Simulation summary

Within v2-sregTM, a (001)-oriented La3Au2Si4 surface (C2/m, #12) (8.3 Å thick film) is found to have a work function of 3.93 eV.

A sheet of PbZnSeTe (P3m1) (2 layers) was studied in HSE06+D3, where its calculated smallest direct gap equals 1.335 eV and its hole mass (harmonic mean over directions) equals 1.046 m_e.

Within DFT (PBEsol), Sr3SiO (Imma, #74) is found to have a shear modulus (Hill average) of 23.21 GPa, a Young's modulus (Hill average) of 60.50 GPa, a Poisson's ratio (Hill average) of 0.303, a longitudinal speed of sound in a polycrystal of 4.486 km/s, a transverse speed of sound in a polycrystal of 2.385 km/s and an elastic Debye temperature of 271.4 K.

Within BEEF-vdW, In substituting for Sn (site 2 of 2) in SnSiGe2 (Pmc21) (1 in 8) (remark: doubtful: it includes the strain energy of another functional's geometry) is found to have a substitution energy of 0.33 eV.

Within DFT (PBEsol), MgCd2Se3 (P-3m1, #164) is found to have a volume of 21.7 Å³ per atom.

The Pd_{Si} defect (site 2 of 2) in β-iron disilicide (site fraction 1/16) was studied in MACE-MPA-0 (machine-learned potential), where its substitution energy equals 0.95 eV.

a (100)-oriented ZrGaSe surface (P4/nmm, #129) (7.3 Å thick film) was studied in v2-sregTM, where its work function equals 4.45 eV.

Within r²SCAN+SOC, Au9Cu (P2/m, #10) (remark: doubtful: it includes the strain energy of another functional's geometry) is found to have a formation energy of 0.00 eV per atom.

The (11-20) surface of MgHg3ZnTe5 (R3m) (9.1 Å film) was studied in r²SCAN+D3(BJ) (remark: doubtful: it includes the strain energy of another functional's geometry), where its surface energy equals 0.30 J/m².

Within HSE06 hybrid DFT, Ca2Pd3AgSb4 (P-4m2) is found to have a density of states within about 0.4 eV of the Fermi level of 0.329 states/eV per atom.

Mo2Co5Rh (Amm2) was studied in DFT (PBEsol), where its formation energy equals -0.11 eV per atom.

Within DFT (PBEsol), the (001) facet of lakargiite (calcium zirconium trioxide) (8.3 Å thick film) is found to have an electron affinity of 2.18 eV.

Within rev-vdW-DF2, Ir substituting for Zn in chalcopyrite ZnGeAs2 (I-42d) (1 in 8) is found to have a calculated gap between filled and empty levels of 0.000 eV.

Within HSE06 hybrid DFT, the (100) surface of CoNiCu (P4/nmm) (3.7 Å film) is found to have a calculated band gap of 0.00 eV.

Within HSE06 hybrid DFT, the Ti_{Cu} defect in wurtz-stannite MgCu2SiS4 (site fraction 1/8) is found to have a lattice constant a of 7.570 Å, a lattice constant b of 6.554 Å, a lattice constant c of 6.225 Å, a mean distance from the doped site to its 4 nearest neighbours of 2.472 Å and a change in volume per atom of 1.747 %.

a (100)-oriented LaNi2BiAs surface (P4/nmm, #129) (8.8 Å thick film) was studied in v2-sregTM (remark: doubtful: the cells may differ in a second way, such as a distortion that only some of them made, so their differences needn't come from the stated change), where its work function equals 3.97 eV.

The C_{N} defect (site 3 of 3) in Mg2AlTaN4 (Pmn21, #31) (site fraction 1/16) was studied in r²SCAN0, where its calculated gap between filled and empty levels equals 2.733 eV, its net spin moment of the cell equals 1 μB and its largest spin moment on one atom equals 0.345 μB.

Ca2CoCuN2 (Pmmm, #47) was studied in TM, where its largest spin moment on one atom equals 1.296 μB.

Within DFT (PBEsol), a (100)-oriented Ag7Cu2 surface (C2/m, #12) (4.3 Å thick film) is found to have a work function of 4.55 eV.

Within BEEF-vdW, Tl2MnSnCl6 (R-3, #148) (remark: not the ground state) is found to have a largest spin moment on one atom of 4.446 μB.

The H_{i}× defect in NbPt (P4/mmm, #123) (32-site supercell) was studied in DFT (PBEsol), where its density of states within about 0.4 eV of the Fermi level equals 0.587 states/eV per atom.

The (110) surface of Sr2ZnPAs (Cmc21) (12.2 Å film) was studied in PET-OMAD-S+D3(BJ) (machine-learned potential), where its surface energy equals 1.26 J/m².

Within DFT (PBEsol), a (10-10)-oriented MgCuAs surface (P63mc, #186) (14.2 Å thick film) is found to have a surface energy of 1.17 J/m².

Within r2SCAN meta-GGA, the H_{i}× defect in ordered W1.5Mo0.5C (P2/m, #10) (36-site supercell) is found to have a largest shift of a host atom of 0.062 Å.

HfZr2S6 (P-31m, #162) was studied in DFT-LDA (remark: doubtful), where its mean electron effective mass equals 0.59 electron masses.

Within r2SCAN meta-GGA, As substituting for Sb in GaAlSb2 (C222) (1 in 16) is found to have a lattice constant b of 7.642 Å and a lattice constant c of 7.671 Å.

The V_{O}× defect in calcium molybdenum oxide (CaMoO4) (I41/amd, #141) (48-site supercell) was studied in r²SCAN+rVV10, where its calculated widest gap near the Fermi level equals 2.789 eV and its calculated gap between filled and empty levels equals 1.381 eV. Measurements on undoped CaMoO4 (tetragonal scheelite, I41/a) find a band gap of 3.79 eV (powder, UV-vis diffuse reflectance).

Within HSE06 hybrid DFT, the (001) surface of Ga4SiO8 (C2/m) (15.1 Å film) is found to have an electron affinity of 4.82 eV.

Within MS-B86bl, the Ni_{Ge}× defect in Heusler LiNi2Ge (Fm-3m, #225) (32-site supercell) is found to have a density of states within about 0.4 eV of the Fermi level of 0.656 states/eV per atom.

Within optB88-vdW, a 2D sheet of Hf3S2SeTe3 (P31m, #157) (3L) is found to have a cleavage energy of 0.40 J/m².

Within WC, post-perovskite calcium metastannate is found to have a volume of 12.4 Å³ per atom. As measured, CaSnO3 (Pm-3m) has a volume of 10.97 Å³/atom (diffraction).

The Cr_{Mo} defect in MoCuAl4 (P4/mmm, #123) (site fraction 1/4) was studied in DFT (PBEsol), where its density of states within about 0.4 eV of the Fermi level equals 0.539 states/eV per atom, its spin polarisation near the Fermi level equals 6.33 % and its largest spin moment on one atom equals 1.927 μB.